cubic barium hexafluorogermanate (Fm-3m); PET-MAD-S 1.6 (machine-learned potential); cell volume per atom: 21.3 Å³ per atom; vs measured: BaGeF6 (R-3m): volume = 13.63 Å³/atom (diffraction)
hexagonal Sc<sub>2</sub>Sn (P6<sub>3</sub>/mmc); vdW-DF-cx; cell volume per atom: 22.1 Å³ per atom